First-principles data

The (210) facet of L21 AlCo₂Fe was studied in DFT-r2SCAN, where its surface energy equals 2.77 J/m2.
tetragonal thallium gallium telluride [I4/mcm, No. 140] was studied in DFT-r2SCAN, where its volume equals 31.8 Å³/atom. When TlGaTe2 (I4/mcm) is measured, the volume is 30.48 Å³/atom (diffraction).
The (0001) facet of trigonal CsCu₃O₂ [P3̄m1, No. 164] was studied in DFT-r2SCAN, where its ionization energy equals 2.10 eV.
trigonal C₂Cs₂Pt [P3̄m1, No. 164] was studied in DFT-r2SCAN, where its electronic permittivity by r2SCAN equals 6.25.
Within G0W0 with spin-orbit coupling, monoclinic CdMg₂Te₃ [Cc, No. 9] is found to have a calculated band gap of 3.02 eV.
Within DFT-HSE06, tetragonal ordered In₀.₅Al₀.₅P [P4̄m2, No. 115] is found to have a complexity factor of the holes in HSE06 of 1.2, a hole mass in HSE06, in the lightest direction of 0.48 mₑ, a hole mass in HSE06, in the heaviest direction of 0.58 mₑ, a least vertical distance from the holes' band to the next, near its edge, in HSE06 of 0.05 eV, an assured complexity factor of the holes in HSE06 of 1.2 and an assured density-of-states mass of the holes in HSE06 of 0.59 mₑ.
Within PBE0, triclinic AgHf₇O₁₆ [P1, No. 1] (remark: the magnetic order is undecided) is found to have a largest atomic moment of 0.49 μB and a magnetisation of 0.04 T.
A Ga interstitial defect (Gaᵢ) in tetragonal AlFe₄Si₃ [P4/mmm, No. 123] was studied in DFT-r2SCAN, where its change of the cell's net moment with one Ga atom added equals 2.92 μB.
Within G0W0 from r²SCAN, RbBi5Nb4O18 [Cm] is found to have a calculated band gap by G0W0 of 4.26 eV.
Within DFT-HSE06, Sc2V3O8 [C2/m] is found to have a calculated band gap of 0.00 eV.
orthorhombic Cu₃La₃Pd [Imm2, No. 44] was studied in DFT-r2SCAN, where its energy of formation equals -0.33 eV/atom.
rhombohedral LaN₂Sr₂ [R3̄m, No. 166] was studied in r²SCAN+rVV10, where its density equals 4.59 g/cm³, its energy above competing phases equals 12 meV/atom, its cohesive energy equals 4.60 eV/atom and its states at Fermi level equals 0.17 per eV per atom.